We ran DFT (r2SCAN) on the (110) surface of B2 TiRu (space group Pm-3m) (12.9 Å thick film) and found that its WF is 4.5 eV.

When a sheet of ScSbSTe2 (space group R3m) (3 layers) is calculated with DFT (LDA) (remark: doubtful), the WF is 3.3 eV.

We ran DFT (PBE) on a two-dimensional (2D) nanosheet of ordered Zr0.5Ti0.5Te1.75Se0.25 (remark: doubtful) and found that its WF is 4.9 eV.

We ran DFT (r2SCAN) on the (11-20) surface of ordered In0.5Ga0.5N (space group R-3m) (4.7 Å thick film) and found that its WF is 4.8 eV.

We ran DFT (LDA) on the (010) surface of NbWB2 (space group Amm2) (8.0 Å thick film) and found that its WF is 4.7 eV.

When a (110)-oriented film of nickel monoaluminide (≈12 Å thick, Al → Cu substitution at the outermost Al sites) is calculated with AM05, the WF is 4.8 eV.

When the (001) surface of indium (space group I-43d) (5.6 Å thick film) is calculated with DFT (PBEsol), the WF is 4.0 eV. In experiments on In (tetragonal, I4/mmm), the work function is 4.12 eV.

We ran DFT (r2SCAN) on a (0001)-oriented film of cobalt (≈14 Å thick, Co → Ag substitution at the outermost Co sites) and found that its WF is 4.8 eV.

We ran DFT (PBE) on the (11-20) surface of AuAg (space group R-3m) (5.8 Å thick film) and found that its WF is 4.5 eV.

When the (110) surface of NbAs2 (space group I4/mmm) (9.6 Å film) is calculated with DFT (PBEsol), the WF is 4.3 eV.

We ran DFT (LDA) on a two-dimensional (2D) nanosheet of YMoSe3 (space group P3m1) (number of layers: 1) (remark: doubtful) and found that its WF is 6.1 eV.

We ran DFT (PBEsol) on the (11-20) surface of ordered Si0.5Sn0.5 (space group P63/mmc) (5.7 Å thick film) and found that its WF is 4.5 eV.

We ran DFT (LDA) on the (010) surface of Ti2SO (space group Imm2) (12.2 Å film) (remark: doubtful: the cells may differ in a second way, such as a distortion that only some of them made, so their differences needn't come from the stated change) and found that its WF is 3.6 eV.

When the (0001) surface of Au2Ag (space group P-3m1) (7.0 Å thick film) is calculated with DFT (r2SCAN) (remark: doubtful), the WF is 5.0 eV.

When a (110)-oriented film of sodium bismuthide (≈13 Å thick, Na → Au substitution at the outermost Na sites) is calculated with PBEsol+D3(BJ)-ATM, the WF is 3.9 eV.

When the (11-20) surface of FePtNi (space group P3m1) (5.3 Å thick film) is calculated with DFT (PBEsol), the WF is 4.8 eV.

When the (100) surface of NaPd3 (space group I4/mmm) (7.9 Å thick film) is calculated with DFT (PBEsol), the WF is 4.1 eV.

When the (001) surface of W2Mo (space group I4/mmm) (18.9 Å thick film) is calculated with DFT (PBEsol), the WF is 4.2 eV.

We ran DFT (PBEsol) on the (001) surface of B20 CoGe (space group P213) (7.0 Å film) and found that its WF is 4.6 eV.

We ran DFT (LDA) on the (100) surface of CaN2 (space group I4/mmm) (7.1 Å film) and found that its WF is 2.8 eV.

We ran DFT (PBE) on the (001) surface of Hf2TiCN2 (space group I4/mmm) (13.7 Å thick film) and found that its WF is 2.4 eV.

We ran DFT (PBEsol) on the (100) surface of PdNiSi2 (space group Pmn21) (3.4 Å film) and found that its WF is 4.8 eV.

When the (100) surface of ordered Hf0.25Zr0.75N (space group Imm2) (4.7 Å thick film) is calculated with DFT (PBEsol), the WF is 3.7 eV.

When a sheet of TaS2 (space group R-3m) (5 layers) is calculated with PBE+D3(BJ), the WF is 5.1 eV. When TaS2 (P63/mmc) is measured, the work function is 5.6 eV.

We ran DFT (r2SCAN) on the (010) surface of ordered NiSi0.5Ge0.5 (space group Pmc21) (5.7 Å thick film) and found that its WF is 4.4 eV.

We ran DFT (PBE) on the (010) surface of Ru2P (space group Pnma) (5.8 Å film) and found that its WF is 4.9 eV.

We ran DFT (PBE) on the (100) surface of ordered Ta0.5Nb0.5As0.5P0.5 (space group Imm2) (6.7 Å thick film) and found that its WF is 4.8 eV.

We ran DFT (PBEsol) on a (111)-oriented film of palladium (~9 Å thick) and found that its WF is 5.4 eV.

We ran PW91 on a two-dimensional (2D) nanosheet of SnSiTe and found that its WF is 4.9 eV.

When the (100) surface of Ru2GeSi (space group P21) (4.8 Å film) is calculated with DFT (PBEsol), the WF is 4.7 eV.

We ran DFT (PBEsol) on the (010) surface of W2Si3Ge (space group Amm2) (9.1 Å film) and found that its WF is 4.5 eV.

When the (110) surface of ordered Zr0.5Ti0.5GeSi (space group F222) (4.4 Å thick film) is calculated with rev-vdW-DF2, the WF is 4.5 eV.